At the MACE-MPA-0 (machine-learned potential) level, Fe7NiPt8 [Cmmm, no. 65] (-2% biaxial strain in the (001) plane) shows an average volume per atom of 13.7 Å³/atom. According to PET-OMat-S (machine-learned potential), Al4As5Ga [R3m, no. 160] (+1% biaxial strain in the (11-20) plane) has an average volume per atom of 23.9 Å³/atom. According to MACE-MPA-0 (machine-learned potential), O6PbSb2 [P-31m, no. 162] has an average volume per atom of 15.3 Å³/atom. Experiment gives it a volume of 14.49 Å³/atom (diffraction). At the PBEsol level, F4GaTl [I-4m2, no. 119] shows an average volume per atom of 17.3 Å³/atom. According to PBE+D3(BJ), CuGaSSe [P-6m2, no. 187] has an average volume per atom of 21.5 Å³/atom. According to PBEsol, C4ScSr [C2/m, no. 12] has an average volume per atom of 13.9 Å³/atom. According to r²SCAN, wurtzite GaSb [P63mc] has an average volume per atom of 28.8 Å³/atom. At the SevenNet-l3i5 (machine-learned potential) level, GeN2OSi [Cc, no. 9] shows an average volume per atom of 13.1 Å³/atom. At the PBEsol level, B2NSb [R3m, no. 160] shows an average volume per atom of 11.9 Å³/atom. At the MACE-MPA-0 (machine-learned potential) level, delta-MoN [P63mc] shows an average volume per atom of 9.9 Å³/atom. When it is measured, the volume is 10.01 Å³/atom (diffraction). According to r2SCAN+rVV10, GeSSe [P3m1, no. 156] has an average volume per atom of 21.4 Å³/atom. According to PBE, PbGe [P63mc] has an average volume per atom of 33.6 Å³/atom. At the CHGNet 0.3.0 (machine-learned potential) level, AgLa [Pm-3m, no. 221] shows an average volume per atom of 28.3 Å³/atom. Experiment gives AgLa (Pm-3m) a volume of 26.58 Å³/atom (diffraction). At the rev-vdW-DF2 level, Ge3SnTe4 [Pm, no. 6] (-1% biaxial strain in the (001) plane) shows an average volume per atom of 28.5 Å³/atom. According to PBEsol, AlSSeTl [R3m, no. 160] (+1.5% biaxial strain in the (0001) plane) has an average volume per atom of 22.2 Å³/atom. At the rev-vdW-DF2 level, Pb4SSe3 [Pmm2, no. 25] shows an average volume per atom of 28.7 Å³/atom. According to RPBE, Au3In3N2Sb2 [P4mm] (at 2 GPa) has an average volume per atom of 21.5 Å³/atom. According to PBEsol, N11Na3V6 [P4bm, no. 100] (at 2.5 GPa) has an average volume per atom of 13.2 Å³/atom. At the r2SCAN+rVV10 level, AsB4In2N5 [Cm, no. 8] shows an average volume per atom of 14.4 Å³/atom. According to MACE-MPA-0 (machine-learned potential), FeIrNi2 [Pmm2, no. 25] (+0.5% uniaxial strain along [010]) has an average volume per atom of 12.2 Å³/atom. At the rev-vdW-DF2 level, SeTeW [P-6m2, no. 187] (-1.5% biaxial strain in the (0001) plane) shows an average volume per atom of 23.1 Å³/atom. According to GFN1-xTB (tight binding), MoW7 [P-4m2, no. 115] (-1% uniaxial strain along [110]) has an average volume per atom of 17.8 Å³/atom. At the PBEsol level, NaSn3 [Pm-3m, no. 221] (+2.4% uniaxial strain along [001]) shows an average volume per atom of 25.7 Å³/atom. At the LDA level, RbLi4La [P6/mmm] (-3% uniaxial strain along [0001]) shows an average volume per atom of 32.4 Å³/atom.